First-principles data

PBE run on ordered Cs0.5Rb1.5HBr (space group No. 139) finished: average volume per atom = 39.7 Å3/atom
revPBE run on rock-salt ScN (space group Fm-3m) finished: average volume per atom = 11.6 Å3/atom [experiment: volume = 10.94 Å³/atom (diffraction)]
PBEsol run on PbHfO2S (space group P4/mmm), at 7.5 GPa finished: average volume per atom = 16.3 Å3/atom
PBEsol run on RuNiGeSi (space group No. 11), +4.5% biaxial strain in the (010) plane finished: average volume per atom = 14.0 Å3/atom
PET-OMat-S (machine-learned potential) run on Sr2TiHfO6 (space group P4/mmm), at 1.5 GPa finished: average volume per atom = 13.1 Å3/atom
PET-OMat-S+D3(BJ) (machine-learned potential) run on Al3NPAs (space group No. 156), +1.2% uniaxial strain along [0001] finished: average volume per atom = 17.4 Å3/atom
r2SCAN run on ordered GeSe0.5Te0.5 (space group No. 8), +1% biaxial strain in the (010) plane finished: average volume per atom = 26.2 Å3/atom
MACE-MPA-0 (machine-learned potential) run on Fe5Ni3 (space group No. 229) finished: average volume per atom = 11.7 Å3/atom
PBEsol+D3(BJ) run on wurtzite silicon carbide, -1.5% biaxial strain in the (10-10) plane finished: average volume per atom = 10.0 Å3/atom [experiment: unstrained SiC (P63mc): volume = 10.34 Å³/atom (diffraction)]
PET-OMAD-S (machine-learned potential) run on HgGa2As2 (space group Cmmm) finished: average volume per atom = 20.4 Å3/atom
PBE+D4 run on GaP (gallium phosphide) (space group No. 166) finished: average volume per atom = 20.3 Å3/atom [experiment: GaP (F-43m): volume = 20.24 Å³/atom (diffraction)]
optB88-vdW run on TiAlAs (space group No. 43), +2.4% biaxial strain in the (001) plane finished: average volume per atom = 16.8 Å3/atom
PBEsol run on TiNbO4 (space group No. 119), -0.8% uniaxial strain along [110] finished: average volume per atom = 12.1 Å3/atom
rev-vdW-DF2 run on GeSn2C3 (space group No. 156), at 8 GPa finished: average volume per atom = 14.0 Å3/atom
PBE+D3(BJ) run on RbLaS2 (space group No. 166), +1.6% uniaxial strain along [0001] finished: average volume per atom = 30.4 Å3/atom [experiment: unstrained RbLaS2 (R-3m): volume = 30.54 Å³/atom (293 K, diffraction)]
PBEsol run on PdCoGaAl (space group No. 99), at 2 GPa finished: average volume per atom = 12.7 Å3/atom